According to r²SCAN, Co2ReWB2 (Pmn2_1, orthorhombic) has a volume per atom of 9.9 Å³/atom.

According to HSEsol, Al2BeSb2Te (Imm2, orthorhombic) has a formation enthalpy of -0.29 eV/atom.

At the r2SCAN+rVV10 level, Ba2AgLiO4 (P4/mmm, tetragonal) shows a volumetric mass density of 5.97 g/cm³, an energy above the lowest-energy combination of other phases of 32 meV atom⁻¹ and a cohesive energy of 4.54 eV/atom.

According to r²SCAN, ZnInSnN3 (Cc) has a volumetric mass density of 6.66 g/cm³, an energy above the lowest-energy combination of other phases of 14 meV atom⁻¹ and a cohesive energy of 3.66 eV/atom.

At the r2SCAN+rVV10 level, PbK2S3 (Cc, monoclinic) (spin polarisation off) shows a shear modulus of 7 GPa and a modulus of elasticity of 19 GPa.

At the r2SCAN+rVV10 level, Hg3AsS4Cl (P6_3mc, hexagonal) shows a magnetic moment of 0.00 μ_B/atom.

According to r2SCAN+U, FeNiO3 (P-1, triclinic) has a largest local moment of 3.85 Bohr magnetons, a saturation magnetization of 0.00 T and an energy of the lowest non-ferromagnetic order relative to the ferromagnetic state of -47 meV per magnetic atom.

At the HSEsol level, Cu3TlS2 (P-3m1, trigonal) shows a volume per atom of 22.8 Å³/atom.

At the r²SCAN level, ZrScAsTe (R3m, rhombohedral) shows a volume per atom of 22.5 Å³/atom.

According to r2SCAN+U, TiFeO3 (P-1, triclinic) has a volumetric mass density of 4.74 g/cm³ and an energy above the lowest-energy combination of other phases of -15 meV atom⁻¹. Experimentally, TiFeO3 (ilmenite, R-3) has a density of 4.7 g/cm³.

At the r²SCAN level, NiSr (P6_3/mmc, hexagonal) shows a volumetric mass density of 4.08 g/cm³, a cohesive energy of 3.26 eV/atom and a density of states at the Fermi level of 0.63 per eV per atom.

According to r²SCAN, PtV3 (P4/mmm, tetragonal) (spin polarisation off) has a volume per atom of 13.7 Å³/atom. Experimentally, PtV3 (Pm-3n) has a volume of 13.95 Å³/atom (diffraction).